1. wolframite-type InVO₄ (P2/c): r2SCANh V/N 11 Å³/atom; vs lab value: InVO4 (Cmcm): volume 13.53 Å³/atom (diffraction)